Computed values

At the PBE level, Na2HCl (R-3m) (-1% biaxial strain in the (10-10) plane) shows an average volume per atom of 18.8 A^3/atom.
According to PBEsol, Bi7Br3 (C2/m) (at 3 GPa) has an average volume per atom of 29.5 A^3/atom.
According to PET-OMat-S (machine-learned potential), Nb3AlC2N2 (Cm) has an E_f of -0.46 eV per atom.
At the PBEsol level, BaPbTi2O6 (Amm2) (+1.5% biaxial strain in the (001) plane) shows a calculated energy band gap of 2.25 eV.
According to PBE, nickel monosilicide (NiSi) (F-43m) has an average volume per atom of 17.1 A^3/atom. Measurements on NiSi (Pnma) find a volume of 12.10 Å³/atom (diffraction).
At the PBE+D3 level, GaAl4BN6 (Cm) shows a CBM effective mass of 0.35 m_e.
According to PBE, HfGeSi2O8 (Cmm2) has a reciprocal of the direction-averaged inverse hole effective mass of 1.742 m_e.
According to PBE0, ordered Hg0.5Cd0.5Se0.5Te0.5 (P3m1) has a calculated direct band gap of 1.133 eV.
According to LDA (VWN), Sn5MgO6 (P4mm) has a calculated direct band gap of 1.403 eV.
At the PBE+D3(BJ) level, CsCl-type LiAu (Pm-3m) shows an average volume per atom of 14.0 A^3/atom.
At the PBEsol level, Ba2ZnTeO6 (Fm-3m) shows a Voigt–Reuss–Hill shear modulus of 60.20 GPa, a Hill-averaged Young's modulus of 156.5 GPa, an elastic modulus C11 of 175.4 GPa, an elastic modulus C12 of 108.0 GPa, an elastic modulus C44 of 88.68 GPa and a VRH Poisson's ratio of 0.300.
According to PET-OMAD-S (machine-learned potential), YScGaN3 (Cm) (remark: without LO-TO splitting) has a highest phonon wavenumber at q = 0 (without LO–TO splitting) of 656 1/cm.
At the SevenNet-l3i5 (machine-learned potential) level, ZrTa4C5 (R-3m) shows an average volume per atom of 11.6 A^3/atom.
According to PET-OMat-S (machine-learned potential), Ti3MoSi3Ge (Pm) (remark: without LO-TO splitting) has a highest phonon wavenumber at q = 0 (without LO–TO splitting) of 438 1/cm.
According to MACE-MPA-0 (machine-learned potential), NbMo (Cmmm) has a Voigt–Reuss–Hill shear modulus of 75.91 GPa, a Hill-averaged Young's modulus of 206.8 GPa, a relative total energy (R-3m phase taken as zero) of -315.5 meV atom⁻¹, a VRH Poisson's ratio of 0.362, a v_L (polycrystal) of 6.135 km/s and a transverse sound velocity v_t of the polycrystalline aggregate of 2.851 km/s.
At the rev-vdW-DF2 level, silver indium telluride (AgInTe2) (P-4m2) shows a lowest ω_opt(Γ) (< 0 if imaginary) of 26.41 1/cm.
At the LDA level, HfTi2Nb2N5 (R3m) shows a N(E) within ~0.2 eV of E_F of 0.381 states/eV per atom.
According to GW (G0W0@PBE), ordered BaZr0.5Ti0.5O3 (Fm-3m) (at 5 GPa) has a calculated direct band gap of 3.779 eV.
At the SevenNet-l3i5 (machine-learned potential) level, ordered CuIn0.5Al0.5S2 (P-3m1) shows a lowest ω_opt(Γ) (< 0 if imaginary) of 17.51 1/cm.
According to PBE, CrCTe (Pmn2_1) (+2% biaxial strain in the (010) plane) has a magnetization M of 0.72 μ_B/atom.
At the PET-MAD-S 1.6+D3(BJ) (machine-learned potential) level, TlAlPAs (P3m1) (on the lattice of InAlPAs) shows an elastic modulus C44 of 22.14 GPa, a VRH Poisson's ratio of 0.336, a v_L (polycrystal) of 4.384 km/s, a transverse sound velocity v_t of the polycrystalline aggregate of 2.181 km/s and a θ_D from the mean sound velocity of 252.8 K.
At the PBE level, a sheet of WZrS4 shows a N(E) within ~0.2 eV of E_F of 0.547 states/eV per atom.
According to MACE-MPA-0 (machine-learned potential), Sr2RuNbO6 (P4/mmm) (+2% uniaxial strain along [110]) has a strain energy of 2.801 meV atom⁻¹ and a uniaxial stress σ (positive in tension) of 3.370 GPa.
According to PBE, Li2SnF6 (P-31m) (+0.5% uniaxial strain along [11-20]) has a strain energy of 0.057 meV atom⁻¹ and a uniaxial stress σ (positive in tension) of 0.360 GPa.
According to PBE+U, Sr3FeGe2O8 (C2/c) has an E_f of -2.64 eV per atom.
According to PET-OMAD-S (machine-learned potential), ordered Hg0.8Zn0.2Te (I-4m2) has a bulk modulus of 42 GPa.
At the AM05 level, CdCuO2 (P4/mmm) (on the lattice of CaCuO2) shows a calculated energy band gap of 0.00 eV.
At the r2SCAN level, aluminium phosphate (AlPO4) (I-4) (-2.25% biaxial strain in the (001) plane) (remark: without LO-TO splitting) shows a highest phonon wavenumber at q = 0 (without LO–TO splitting) of 1108 1/cm.
At the SevenNet-l3i5 (machine-learned potential) level, ordered CdS0.5Se0.5 (P4/mmm) shows a bulk modulus of 67 GPa.
At the PBEsol level, a sheet of Mo2Te3S (+2.4% biaxial strain in its plane) (remark: doubtful) shows an E_vac − E_CBM of 3.89 eV.
According to PET-OMat-S (machine-learned potential), VNiGe2Si2 (F222) has an E_f of -0.01 eV per atom.
According to PET-OMAD-S (machine-learned potential), an isolated sheet of germanium monoselenide (GeSe) (-1% biaxial strain in its plane) (remark: without LO-TO splitting) has a highest phonon wavenumber at q = 0 (without LO–TO splitting) of 225 1/cm.